DFT results

* In₂AlGaS₄ (indium aluminum gallium sulfide) (Cm), +0.5% isotropic strain within the (010) plane: r2SCAN calculated VBM–CBM gap 1.32 eV
* Ag3 Al1 Ga2 Li3 Sc3 (Imm2): MACE-MPA-0 (machine-learned potential) modulus of rigidity (Hill average) 30.84 GPa, Hill-averaged Young's modulus 80.80 GPa, highest Gamma-point phonon wavenumber of the calculated cell 377.9 cm⁻¹, formation energy referenced to the F4̄3m phases of LiScAgAl and LiScAgGa 1.079 meV per atom, Voigt-Reuss-Hill Poisson ratio ν_VRH 0.310, longitudinal sound velocity v_l (polycrystalline) 4.606 km s⁻¹
* pyroxene-type BiGaO₃: HSE06 calculated VBM–CBM gap 3.14 eV
* RbAlO2 (I-42d): HSE06+BSE index of refraction at 589 nm (excitons included) 1.743
* C1 Si1 (Cmmm), pressure: 3 GPa: r2SCAN+D3(BJ) a 3.719 Å, cell parameter along the b axis 9.600 Å, unit-cell parameter c 3.124 Å, density 2.388 g/cm³, average nearest-neighbor distance ⟨d_NN⟩ 1.613 Å, minimum distance from C to its nearest neighbors 1.367 Å; vs observed: C1 Si1 (phase not stated) at ambient pressure: density 3.18 g/cm³ (ceramic, sintered)
* Rh-Ni-Ag compound RhNi₂Ag₃ (P4/mmm), at the lattice parameters of RhNi₂Zn₃: HSE06 total magnetic moment per atom 0.37 Bohr magnetons per atom
* LiZrRuAs (F-43m): PET-OMAD-S (machine-learned potential) lowest optical phonon frequency at Γ (imaginary shown as negative) 160.2 cm⁻¹, mean κ_lat (T = 300 K) 7.520 W m-1 K-1, Tr(κ_L)/3 at 300 K with zero isotopic mass variance 7.751 W m-1 K-1
* CuGaGe (copper gallium germanide) (F4̄3m): HSE06 elastic modulus C44 33.31 GPa, Voigt-Reuss-Hill Poisson ratio ν_VRH 0.365, longitudinal sound velocity v_l (polycrystalline) 4.183 km s⁻¹, aggregate shear-wave velocity V_S 1.929 km s⁻¹, θ_D from the mean sound velocity 253.7 K
* CsNaSe (P-6m2): HSE06 (remark: without LO-TO splitting) maximum zone-center phonon frequency (no LO-TO splitting) 202 cm⁻¹
* CdNbNi2 (P4/mmm): BEEF-vdW elastic modulus C33 159.5 GPa, elastic modulus C44 75.76 GPa, Voigt-Reuss-Hill Poisson ratio ν_VRH 0.355, longitudinal sound velocity v_l (polycrystalline) 4.554 km s⁻¹, aggregate shear-wave velocity V_S 2.158 km s⁻¹, θ_D from the mean sound velocity 292.4 K
* bismuthinite (Bi₂S₃): PET-OMAD-S+D3(BJ) (machine-learned potential) highest Gamma-point phonon wavenumber of the calculated cell 297.2 cm⁻¹
* CuHg2AlSe4 (I-4): PBEsol incompressibility 61 GPa
* Cl4 Na1 O1 Ta1 (C2): rVV10 a 12.39 Å, cell parameter along the b axis 3.881 Å, unit-cell parameter c 6.870 Å, density 3.805 g/cm³, average nearest-neighbor distance ⟨d_NN⟩ 2.352 Å, angle β between the conventional lattice vectors a and c 107.1 °
* MgBe2SeS2 (Cc), -1.2% uniaxial strain along [001]: r2SCAN (remark: without LO-TO splitting) maximum zone-center phonon frequency (no LO-TO splitting) 554 cm⁻¹
* FeAlO₄ (iron aluminum oxide) (P2₁/c): HSE12s (remark: not the ground state) electronic DOS in a window of about ±0.4 eV centered on the Fermi energy 0.070 states/eV per atom, spin polarization near E_F -0.21 %, maximum site-projected spin moment 3.118 Bohr magnetons
* SnGe3Te8 (P-4): HSE06 calculated VBM–CBM gap 0.51 eV
* K3Cu3Sb2 (R-3m): B3LYP calculated lowest direct bandgap 2.397 eV
* TaTiMn4 (F-43m): PET-OMat-S (machine-learned potential) modulus of rigidity (Hill average) 55.75 GPa, Hill-averaged Young's modulus 152.2 GPa, elastic modulus C11 250.4 GPa, elastic modulus C12 155.8 GPa, elastic modulus C44 62.21 GPa, Voigt-Reuss-Hill Poisson ratio ν_VRH 0.365
* Re₂GaC (rhenium gallium carbide) (P6₃/mmc): PBEsol enthalpy of formation 0.29 eV/atom
* CdGeN2 (R3m): HSE06+D3(BJ) electronic DOS in a window of about ±0.2 eV centered on the Fermi energy 0.074 states/eV per atom
* W-Nb compound W₄Nb₃ (R3m): PBEsol (remark: without LO-TO splitting) maximum zone-center phonon frequency (no LO-TO splitting) 255 cm⁻¹
* ScAlO₃ (scandium aluminum oxide) (R3c): r2SCAN average volume per atom 9.8 A^3/atom; vs observed: ScAlO3 (Pnma): volume 9.30 Å³/atom (293 K, diffraction)
* Ni₂PdO₄ (nickel palladium oxide) (Cmmm): r2SCAN+rVV10 (remark: not the ground state) maximum site-projected spin moment 1.719 Bohr magnetons
* Rb2HgGeSe4 (I-42m), -1.5% biaxial strain in the (100) plane: HSE06 calculated lowest direct bandgap 2.691 eV
* Co-Ni-In compound Co₂NiIn₃ (P4/mmm): PBEsol average volume per atom 14.7 A^3/atom
* Y₂TiMoO₈ (yttrium titanium molybdenum oxide) (I4̄): CHGNet 0.3.0+D3(BJ) (machine-learned potential) (remark: without LO-TO splitting) maximum zone-center phonon frequency (no LO-TO splitting) 815 cm⁻¹
* Bi1 Sb1 Se2 Te1 (Cm): HSE06+D3(BJ) calculated VBM–CBM gap 0.92 eV; vs observed: Bi1 Sb1 Se2 Te1 (tetradymite solid solution, R-3m): band gap 0.3 eV (77 K, scanning tunneling spectroscopy)
* ZrNb₂Te₆ (zirconium niobium telluride) (P3̄1m): r2SCAN+rVV10 incompressibility 34 GPa
* K2AgSb (Cmcm), -2.25% uniaxial strain along [100]: PBEsol lowest optical phonon frequency at Γ (imaginary shown as negative) 58.60 cm⁻¹
* MgLiVO₄ (magnesium lithium vanadium oxide) (Cmcm): r2SCAN average volume per atom 10.7 A^3/atom; vs observed: volume 10.80 Å³/atom (293 K, diffraction)
* Mg-Ta-Co compound MgTaCo₂ (P4/mmm), +0.8% isotropic strain within the (001) plane: r2SCAN (001) out-of-plane strain -0.488 %
* Nb-V-Au compound Nb₃VAu₃ (P6̄m2): r2SCAN (remark: not the ground state) total magnetic moment per atom 0.30 Bohr magnetons per atom